At the HSE06 hybrid DFT level, Sb₃GaN₂As₂ (Cmm2) shows a theoretical band gap of 0.0 eV.
At the PET-OMat-S (machine-learned potential) level, WRu (Pmma) shows a ΔEf of 0.1 eV atom⁻¹.
At the DFT (PBEsol) level, Ga₂Ir₂La (I4/mmm) shows an elastic stiffness coefficient c33 of 195.1 GPa, an elastic stiffness coefficient c44 of 56.86 GPa, a polycrystalline Poisson's ratio ν (Hill average) of 0.314, a speed of sound (longitudinal, polycrystalline) of 4.197 km s⁻¹, a polycrystalline transverse sound velocity of 2.186 km s⁻¹ and an elastic Debye temperature θD of 276.1 K.
According to DFT (PBEsol), GaSc₆N₇ (I4/mmm) has an elastic stiffness coefficient c44 of 162.7 GPa, a polycrystalline Poisson's ratio ν (Hill average) of 0.203, a speed of sound (longitudinal, polycrystalline) of 9.422 km s⁻¹, a polycrystalline transverse sound velocity of 5.752 km s⁻¹ and an elastic Debye temperature θD of 851.9 K.
At the r2SCAN+D3(BJ)-ATM level, NaLiCdI4 (P2/m) shows a V/N of 33 Å³/atom.
At the DFT (PBEsol) level, Tl₃Bi₃Se₂STe₃ (Cm) shows a V/N of 31 Å³/atom.
According to r2SCAN meta-GGA, AlMo (Cmcm) has an average DOS within approximately ±0.2 eV of the Fermi level of 0.675 states/eV per atom and a ⟨vF⟩ of 3.784 10⁵ m/s.
At the DFT (PBEsol) level, SnHfGe₂O₈ (P2/m) shows a polycrystalline transverse sound velocity of 3.893 km s⁻¹ and an elastic Debye temperature θD of 583.1 K.
At the HISS level, CoSc (Pm3̄m) shows a theoretical band gap of 0.0 eV. In experiments on CoSc (Pm-3m), the band gap is 0 eV (CsCl type, a metal, no gap).
According to rev-vdW-DF2, wurtzite InAs (P63mc) has a V/N of 30 Å³/atom. As measured, InAs (F-43m) has a volume of 27.79 Å³/atom (diffraction).
At the PET-MAD-S 1.6 (machine-learned potential) level, Nb₃Ge (niobium-germanium) (Pm3̄m) shows a ΔEf of -0.2 eV atom⁻¹.
According to HSE06 hybrid DFT, Hf₃CO₂ (Immm) (+2% (001) biaxial strain) (remark: without LO-TO splitting) has a highest-frequency Γ mode without LO–TO splitting of 702 cm^-1.